Calculated properties

| formula | space group | case | functional | remark | result | lab value |
|---|---|---|---|---|---|---|
| tetragonal PtIrLaSi2 | P4/nmm | - | PBEsol+SOC | - | DOS within ~0.2 eV of EF 0.354 states/eV per atom | - |
| tetragonal MgK2Cl2I2 | I4/mmm | - | DFT (PBEsol) | - | mean atomic volume 31.1 Å³/atom | - |
| trigonal PbSi5Ge6 | P3m1 | 1 GPa | HSE06 hybrid DFT | - | mean atomic volume 22.5 Å³/atom | - |
| triclinic NO2 | P-1 | 4.5 GPa | DFT-LDA | - | mean atomic volume 9.9 Å³/atom | NO2 (P21/c) at ambient pressure: volume = 13.54 Å³/atom (228 K, diffraction) |
| monoclinic Ca4Sr2SeTe5 | C2/m | +2% axial strain in the [010] direction | HSE06 hybrid DFT | - | calculated minimum direct band gap 2.941 eV; hole effective mass mh* harmonically averaged over directions 0.361 m_0; strain energy 2.162 meV atom⁻¹; uniaxial stress (tension positive) 1.079 GPa | - |
| tetragonal Pt2Co2Ir | P4/n | - | DFT-LDA | - | magnetic moment 0.73 μ_B/atom | - |
| cubic Fe3CaO4 | Pm-3m | uud spin arrangement | DFT (PBEsol) | - | ⟨dNN⟩ 2.188 Å | - |
| ScNbZr2Ti4As4 | Amm2 | - | HSE06 hybrid DFT | - | DOS within ~0.4 eV of EF 0.435 states/eV per atom | - |
| tetragonal TlGaFe6 | P4/mmm | - | DFT (PBEsol) | - | DOS within ~0.2 eV of EF 0.458 states/eV per atom; spin polarisation in the vicinity of the Fermi level -43.79 %; largest on-site spin moment 2.425 Bohr magnetons; MAE (positive for easy axis) 0.070 meV atom⁻¹; Ku 0.884 MJ/m³; local orbital moment on the most magnetic species 0.064 Bohr magnetons | - |
| monoclinic AlGaAs2 | Cm | - | DFT (PBEsol) | - | formation energy per atom -0.36 eV atom⁻¹ | - |
| tetragonal InRu4Zr5 | P4/mmm | -1.2% axial strain in the [100] direction | DFT (PBEsol) | - | strain energy 2.203 meV atom⁻¹; uniaxial stress (tension positive) -3.113 GPa | - |
| Ag2SnSbSe4 | P2/m | -3.6% biaxial strain in the (001) plane, other dimensions held | v2-sregTM | - | DOS within ~0.2 eV of EF 0.193 states/eV per atom | - |
| Co2NiAg3 | P3m1 | - | MACE-MPA-0 (machine-learned potential) | - | formation energy per atom 0.33 eV atom⁻¹ | - |
| tetragonal Ru3CrV4 | P4/mmm | - | r2SCAN meta-GGA | - | calculated bandgap 0.00 eV | - |
| trigonal In2Au2CaSr | P-3m1 | - | PET-OMat-S (machine-learned potential) | - | minimum optical phonon frequency ω_min at the Γ point (imaginary modes negative) 46.87 1/cm | - |
| Ni2BrCl3 | P1 | P1 order with 36% unlike pairs | MS1 | doubtful: it includes the strain energy of another functional's geometry | formation energy per atom -0.49 eV atom⁻¹ | - |
| monoclinic C12H10S2 | P21/c | - | SCC-DFTB+LJ (tight binding) | - | calculated bandgap 2.65 eV | - |
| monoclinic SnNbSe4 | C2/m | - | rev-vdW-DF2 | - | formation energy per atom -0.55 eV atom⁻¹ | - |
| trigonal RuNb2 | P-3m1 | - | DFT (PBEsol) | - | bulk elastic modulus 236 GPa | - |
| monoclinic GaIn4Mg4 | Cm | - | PET-OMAD-S (machine-learned potential) | - | mean atomic volume 22.3 Å³/atom | - |
| tetragonal In8La2SrBa5 | I4/mmm | - | HSE03 | - | mean atomic volume 36.2 Å³/atom | - |
| trigonal NiRbO6I | P312 | 4.5 GPa | PBEsol+U | - | average electron effective mass 2.47 m_0 | - |
| orthorhombic Co2Ge3Si | Aem2 | - | PET-OMat-S (machine-learned potential) | - | mean atomic volume 14.2 Å³/atom | - |
| rhombohedral C | R-3m | -1% axial strain in the [0001] direction | r2SCAN+rVV10 | - | calculated bandgap 0.00 eV | unstrained C (diamond, Fd-3m): band gap = 5.48 eV (CVD) |